DFT-PBEsol gives S substituting for N (site 2 of 2) in Ti8CN3 (space group Cmmm) (1 in 6) a lattice constant a of 7.058 Å, a length of lattice vector b of 7.055 Å, a c-axis lattice parameter of 6.153 Å, a ⟨d⟩ from the doped site to its 6 NNs of 2.249 Å and a per-atom volume change ΔV/V0 of 4.358 %.

DFT-PBEsol predicts that ordered InBr0.5I0.5 (space group Amm2) has a lattice constant a of 4.586 Å, a length of lattice vector b of 4.638 Å, a c-axis lattice parameter of 12.17 Å, a density of 5.602 g/cm^3, an average nearest-neighbor distance ⟨dNN⟩ of 3.078 Å and a minimum atomic pair distance r_min of 3.010 Å.

In the lab, K2PO3F (Pnma) shows a = 7.543, b = 5.953, c = 10.16 Å (diffraction, on the paper's own axes). DFT-r2SCAN gives K2PO3F (potassium monofluorophosphate) (space group Pnma) a lattice constant a of 7.547 Å, a length of lattice vector b of 5.930 Å and a c-axis lattice parameter of 10.06 Å.

As measured, TiO2 (P21/c) has a density of 4.72 g/cm³ (akaogiite). DFT-PBE gives baddeleyite-type TiO2 (space group P21/c) a lattice constant a of 4.855 Å, a length of lattice vector b of 4.909 Å, a c-axis lattice parameter of 5.099 Å, a density of 4.436 g/cm^3, an average nearest-neighbor distance ⟨dNN⟩ of 1.915 Å and a lattice parameter β (conventional cell) of 100.2 °.

DFT-PBEsol gives Zn2MgS3 (space group R3m) a lattice constant a of 3.847 Å and a c-axis lattice parameter of 28.42 Å.

DFT (LDA) predicts that a silicon atom occupying a boron lattice site (Si_B) in InB2N3 (space group P63/mcm) (1 in every 12 substituted) has a lattice constant a of 4.870 Å, a c-axis lattice parameter of 6.960 Å, a ⟨d⟩ from the doped site to its 3 NNs of 1.652 Å and a per-atom volume change ΔV/V0 of 0.767 %.

As measured, unstrained AlN (wurtzite, P63mc) has a = 3.112, c = 4.982 Å. DFT-PBEsol predicts that w-aluminum nitride (+0.75% biaxial strain in the (0001) plane) has a lattice constant a of 3.138 Å and a c-axis lattice parameter of 4.959 Å.

DFT (LDA) gives Hg substituting for Ga in In2GaAlAs4 (space group R3m) (1 in 4) a lattice constant a of 4.127 Å, a c-axis lattice parameter of 40.67 Å, a ⟨d⟩ from the doped site to its 4 NNs of 2.575 Å and a per-atom volume change ΔV/V0 of 0.906 %.

DFT-PBE predicts that SnS2 (space group Fd-3m) has a lattice constant a of 10.56 Å.

DFT-r2SCAN predicts that Au7Ag (space group Fm-3m) has a lattice constant a of 8.241 Å.

DFT-r2SCAN predicts that substitutional rhenium (Re_Mo) in bcc molybdenum (1 in every 32 substituted) has a lattice constant a of 3.153 Å, a ⟨d⟩ from the doped site to its 8 NNs of 2.727 Å and a per-atom volume change ΔV/V0 of -0.210 %.

DFT-r2SCAN predicts that NbZr2CN2 (space group Imm2) has a lattice constant a of 3.229 Å, a length of lattice vector b of 4.561 Å and a c-axis lattice parameter of 9.699 Å.